| Formula | Symmetry | System | Theory | Remark | WF [eV] | experimental value |
|---|---|---|---|---|---|---|
| MoSi2-type PdZr$_{2}$ | I4/mmm | (100) surface, d$_{slab}$ = 8.3 Å | r2SCAN | - | 3.6 | - |
| NiCo$_{2}$Si$_{6}$ | Immm | (100) surface, d$_{slab}$ = 5.7 Å | PBE | - | 4.9 | - |
| NiPtSi$_{2}$ | - | slab model of the (010) surface, film thickness ~11 Å, plane indexed on the ordered lattice, Ge replacing the outermost Si atoms | LDA | - | 4.9 | - |
| W2B | I4/mcm | (101) surface, 3.6 Å film | LDA | - | 4.0 | - |
| fluorite-type LuH2 | Fm-3m | (111) surface, 14.5 Å film | PBE | - | 3.0 | - |
| PtNiGeSi | Pmc21 | (010) surface, 18.0 Å film | PBE | - | 4.7 | - |
| AlAg | P$\bar{6}$m2 | (11$\bar{2}$0) surface, d$_{slab}$ = 7.4 Å | PBE | - | 4.2 | - |
| lithium metal (Li) | Fm$\bar{3}$m | (001) surface, d$_{slab}$ = 15.1 Å | PBEsol | - | 3.2 | Li (Im-3m): work function 2.9 eV |
| iron (Fe) | - | slab model of the (111) surface, ~8 Å thick, outermost Fe replaced by Mn | PBE | doubtful | 5.1 | - |
| Nb$_{2}$TaC$_{3}$ | Immm | (001) surface, d$_{slab}$ = 4.8 Å | vdW-DF-cx | - | 4.1 | - |
| frohbergite (iron ditelluride) | - | (010) surface, d$_{slab}$ = 12.3 Å | PBE | doubtful | 4.7 | - |
| VIr | - | slab model of the (110) surface, ~8 Å thick, outermost Ir replaced by Rh | PBEsol | - | 4.7 | - |
| AuMg | - | (110) film, about 9 Å thick, with Ag for the outermost Au | PBE+D3(BJ) | - | 4.0 | - |
| SnGeSb$_{2}$Te$_{5}$ | Cm | (010) surface, d$_{slab}$ = 9.3 Å | r2SCAN | - | 4.7 | - |
| Ag$_{3}$V | Pm$\bar{3}$m | (111) surface, d$_{slab}$ = 4.8 Å | PBE | - | 4.3 | - |
| L12 Au$_{3}$Pt | - | (111) surface, d$_{slab}$ = 4.7 Å | PBE | - | 5.4 | - |
| cobalt disilicide (CoSi$_{2}$) | - | slab model of the (110) surface, ~9 Å thick, outermost Si replaced by Mo | r2SCAN | doubtful | 5.0 | - |
| NiCoSi$_{4}$ | Pmmn | (100) surface, d$_{slab}$ = 7.6 Å | LDA | - | 5.1 | - |
| nickel disilicide (NiSi$_{2}$) | Fm$\bar{3}$m | (110) surface, d$_{slab}$ = 17.3 Å | revPBE | - | 4.5 | NiSi2 (Fm-3m): work function 5.03 eV |
| anti-NiAs-type niobium mononitride | - | (10$\bar{1}$0) surface, d$_{slab}$ = 5.1 Å | r2SCAN | - | 3.6 | NbN (phase not stated): work function 3.92 eV |
| ScVNO | R3m | (11-20) surface, 6.0 Å film | PBE | doubtful | 2.1 | - |
| Ti$_{2}$SO | Imm2 | (010) surface, d$_{slab}$ = 6.1 Å | r2SCAN | - | 3.6 | - |
| B33 ZrNi | Cmcm | (001) surface, 10.2 Å film | PBE | - | 3.9 | - |
| trigonal iridium ditelluride | - | two-dimensional (2D) nanosheet, 3 layers thick | PBE | - | 4.8 | IrTe2 (P-3m1): work function 5.3 eV (single crystal, (001) face, 298 K, photoemission secondary-electron edge) |
| MgCd3O4 | Amm2 | (010) surface, 4.3 Å film | optB88-vdW | - | 5.5 | - |
| MnMgGe | - | slab model of the (001) surface, film thickness ~13 Å | r2SCAN | doubtful | 3.5 | - |
| Si$_{3}$H | - | neutral Si-site vacancy (site 2 of 3) in a sheet, supercell of 32 atoms | vdW-DF2 | doubtful | 5.0 | - |
| ReMoS$_{4}$ | Cm | two-dimensional (2D) nanosheet, 1 layer thick | PBE | - | 4.3 | - |
| Ga$_{3}$Li | Pm$\bar{3}$m | (111) surface, d$_{slab}$ = 7.0 Å | vdW-DF-cx | - | 3.9 | - |
| ReMo$_{3}$S$_{8}$ | - | two-dimensional (2D) nanosheet | rev-vdW-DF2 | - | 4.6 | - |
| WMoO6 | Amm2 | sheet, 2 layers | LDA | doubtful | 8.9 | - |
| Bi$_{2}$Ca | Cmcm | (001) surface, d$_{slab}$ = 11.3 Å | PBEsol | - | 3.8 | - |